Calculated properties

orthorhombic Sc8Co2In (Imm2, orthorhombic)
functional: r²SCAN
log moment slope with log volume: 3.03
hydrostatic bulk modulus: 68.6 GPa

VFeIr6 (P4/mmm)
functional: r²SCAN
log moment slope with log volume: 0.65
hydrostatic bulk modulus: 324 GPa

orthorhombic Ca6Zn2Al (Immm, orthorhombic)
functional: r²SCAN
log moment slope with log volume: -0.54
hydrostatic bulk modulus: 28.0 GPa

Sc4Co2CuGa (R-3m)
functional: r²SCAN
log moment slope with log volume: 1.24
hydrostatic bulk modulus: 93.5 GPa

rhombohedral La4S3 (R-3m, rhombohedral)
functional: r2SCAN+rVV10
log moment slope with log volume: 1.44
hydrostatic bulk modulus: 57.5 GPa

monoclinic Mn2VSe6 (C2/m, monoclinic)
functional: r2SCAN+rVV10
log moment slope with log volume: 0.25
hydrostatic bulk modulus: 30.9 GPa

tetragonal NiPt5As (P4/mmm, tetragonal)
functional: r²SCAN
log moment slope with log volume: 1.55
hydrostatic bulk modulus: 210 GPa

Ti3MnRh4 (P4/mmm)
functional: r²SCAN
log moment slope with log volume: 0.37
hydrostatic bulk modulus: 196 GPa

La6ScZn2 (C2/m)
functional: r²SCAN
log moment slope with log volume: 5.95
hydrostatic bulk modulus: 33.3 GPa

trigonal Sr3CrV2O9 (P-3m1, trigonal)
functional: r2SCAN+U
log moment slope with log volume: 0.77
hydrostatic bulk modulus: 187 GPa

Nd2Tl (P63/mmc)
functional: r²SCAN
remark: 4f moments left out
log moment slope with log volume: 0.22
hydrostatic bulk modulus: 49.4 GPa

tetragonal BaMnIrAs2 (I-4m2, tetragonal)
functional: r²SCAN
log moment slope with log volume: 0.49
hydrostatic bulk modulus: 73.0 GPa

hexagonal CeNiGe (P6_3/mmc, hexagonal)
functional: r²SCAN
log moment slope with log volume: 13.5
hydrostatic bulk modulus: 90.5 GPa

Yb2MgSe4 (Fd-3m)
functional: r2SCAN+rVV10
log moment slope with log volume: -0.26
hydrostatic bulk modulus: 55.9 GPa

tetragonal Ti4CrRu3 (P4/mmm, tetragonal)
functional: r²SCAN
log moment slope with log volume: 2.86
hydrostatic bulk modulus: 194 GPa

tetragonal CrNi12Si3 (P4/mmm, tetragonal)
functional: r²SCAN
log moment slope with log volume: 3.11
hydrostatic bulk modulus: 229 GPa

DyRh3B (Pm-3m)
functional: r²SCAN
remark: 4f moments left out
log moment slope with log volume: 6.71
hydrostatic bulk modulus: 198 GPa

orthorhombic MnPd2Zn (Pmmm, orthorhombic)
functional: r²SCAN
log moment slope with log volume: 0.35
hydrostatic bulk modulus: 149 GPa

rhombohedral Cr2AlC (chromium aluminum carbide) (R3m, rhombohedral)
functional: r²SCAN
log moment slope with log volume: 2.04
hydrostatic bulk modulus: 166 GPa
expt.: Cr2AlC (P63/mmc): bulk modulus = 166 GPa (compression in a diamond-anvil cell)

monoclinic Fe4Rh2Ir3 (C2/m, monoclinic)
functional: r²SCAN
log moment slope with log volume: 0.75
hydrostatic bulk modulus: 239 GPa

tetragonal Mg2ZrNi (P4mm, tetragonal)
functional: r²SCAN
log moment slope with log volume: -1.38
hydrostatic bulk modulus: 61.1 GPa

orthorhombic Ni3Pt3Ga2 (Pmmm, orthorhombic)
functional: r²SCAN
log moment slope with log volume: 1.20
hydrostatic bulk modulus: 215 GPa

tetragonal Cr3FeIr12 (P4/mmm, tetragonal)
functional: r²SCAN
log moment slope with log volume: 1.93
hydrostatic bulk modulus: 308 GPa

tetragonal CaFeC (P4/nmm, tetragonal)
functional: r2SCAN+rVV10
log moment slope with log volume: 3.56
hydrostatic bulk modulus: 60.8 GPa